Computed values

orthorhombic SnS [Pnma], +3% equibiaxial strain in (001)
functional: MACE-MPA-0 (machine-learned potential)
volume: 27 Å3/atom
measured: unstrained SnS (Pnma): volume 24.31 Å³/atom (diffraction)

BiSbTe5 [Cm]
functional: r²SCAN+D3(BJ)
volume: 38 Å3/atom

PtPdNi2Si2 [P4mm], ε_[001] = -0.8%, uniaxial
functional: MACE-MPA-0 (machine-learned potential)
volume: 13 Å3/atom

Ag8SF6 [R-3]
functional: r²SCAN+rVV10
volume: 16 Å3/atom